DFT results

In the lab, NbAs2 (C2/m) shows a band gap of 0 eV (a metal, no gap). According to PBEsol, NbAs$_{2}$ (niobium diarsenide) (C2/m, No. 12) has a calculated band-gap energy of 0.00 eV.
According to PBEsol, strontiofluorite (strontium fluoride) has a calculated band-gap energy of 6.84 eV.
As measured, CuGaO2 (R-3m) at ambient pressure has a band gap of 2.55 eV (powder, optical absorption). According to vdW-DF-cx, delafossite CuGaO2 (R-3m) (at 5 GPa) has a calculated band-gap energy of 0.95 eV.
At the r2SCAN level, AlBN$_{2}$ (P-4m2, No. 115) (+2% biaxial strain in the (110) plane) shows a calculated band-gap energy of 3.63 eV.
According to PBE, tetragonal PTO (P4mm, No. 99) (remark: doubtful: it relaxed to a cell whose proportions differ from the given one's by over 8%) has a calculated band-gap energy of 1.90 eV.
According to HSEsol, TiSiC2 (P-4m2) (-2.4% biaxial strain in the (110) plane) (remark: doubtful: the step to a band edge, which was taken from another method's bands, may not hold here) has a calculated band-gap energy of 1.56 eV.
As measured, ZnS (F-43m) has a band gap of 3.6 eV (sphalerite, at Γ). At the PBEsol level, sphalerite (zinc sulphide) shows a calculated band-gap energy of 2.10 eV.
At the HSE06 level, KLiTe (P4/nmm, No. 129) (+2% uniaxial strain along [001], other dimensions held) shows a calculated band-gap energy of 3.15 eV.
As measured, ScPdSb (F-43m) at ambient pressure has a band gap of 0.23 eV. At the GW (G0W0@PBE) level, half-Heusler ScPdSb (at 3 GPa) shows a calculated band-gap energy of 0.48 eV.
At the SCAN level, CSi$_{7}$ (P-4m2, No. 115) shows a calculated band-gap energy of 0.00 eV.
In experiments on unstrained AlN (wurtzite, P63mc), the band gap is 6.2 eV (300 K, direct). According to HSE06@PBE, wurtzite AlN (P63mc) (-2% biaxial strain in the (0001) plane) has a calculated band-gap energy of 5.94 eV.
At the GW (G0W0@PBEsol) level, antifluorite Rb2Se (Fm-3m) shows a calculated band-gap energy of 3.36 eV.